crystal, space group, system, experiment, theory, remark, result
Sn3SSe5, P3m1, -, "Sn3SSe5 (alloy, P-3m1): optical gap 1.41 eV (300 K, piezoreflectance)", GGA-PBE, -, calculated band gap 0.50 eV
SrTiO3, R3m, -, "SrTiO3 (phase not stated): electron mass 4.9 m_e (5.3e+20 carriers per cm³, 4.2 K, density-of-states, all ellipsoids, n-type hydrogen-reduced, magnetic susceptibility)", WC, doubtful, mean electron effective mass 0.54 m_e
monoclinic SrCoF5, "C2/c, monoclinic", -, -, PBE+U, -, net magnetic moment 0.00 μB/atom
tetragonal Sr2FeVO6, "P4/mmm, tetragonal", -, -, r²SCAN, -, density of states within about 0.2 eV of the Fermi level 0.206 states/eV per atom; spin polarisation near the Fermi level -14.45 %; largest spin moment on one atom 3.516 μB
rhombohedral Sc5In2N7, "R-3m, rhombohedral", "+2.25% biaxial strain in (0001), no Poisson relaxation", -, GGA-PBE, -, "hole mass (harmonic mean over directions) 0.575 m_e; energy relative to the unstrained cell 16.83 meV/atom; mean in-plane stress, positive in tension 9.778 GPa"
Ga3AlN3P, Cm, -2% uniaxial strain along [001], -, GGA-PBEsol, -, lattice constant a 12.28 Å; lattice constant b 3.354 Å; lattice constant c 5.633 Å; density 4.934 g/cm³; mean distance to the nearest neighbour 1.989 Å; shortest distance from Al to its first shell of neighbours 1.933 Å
trigonal SiSe2, "P3121, trigonal", "(0001) biaxial strain, ε = +0.5%", unstrained SiSe2 (phase not stated): band gap 2.4 eV, PBE0, -, calculated band gap 3.07 eV
orthorhombic W3Ti2, "Fmmm, orthorhombic", -, -, PET-OMAD-S (machine-learned potential), -, formation energy 0.02 eV/atom
NaCl-type SnSb, -, -, -, r2SCAN+D3(BJ), -, density of states within about 0.2 eV of the Fermi level 0.363 states/eV per atom; mean Fermi velocity 14.97 10⁵ m/s; shear modulus (Hill average) 31.87 GPa; Young's modulus (Hill average) 81.65 GPa; elastic constant C11 144.7 GPa; elastic constant C12 20.83 GPa
monoclinic Ba2LaNbO6, "C2/m, monoclinic", "-3% biaxial strain in (100), no Poisson relaxation", -, PET-OMAD-S+D3(BJ) (machine-learned potential), -, "energy relative to the unstrained cell 29.85 meV/atom; mean in-plane stress, positive in tension -10.87 GPa"
Bi2S3, -, "2D slab, in-plane ε_xx = ε_yy = +3.6%", -, PBE+D3, -, electron affinity 5.69 eV
Nb3W2Mo, P3m1, -, -, optB88-vdW, -, density of states within about 0.2 eV of the Fermi level 0.608 states/eV per atom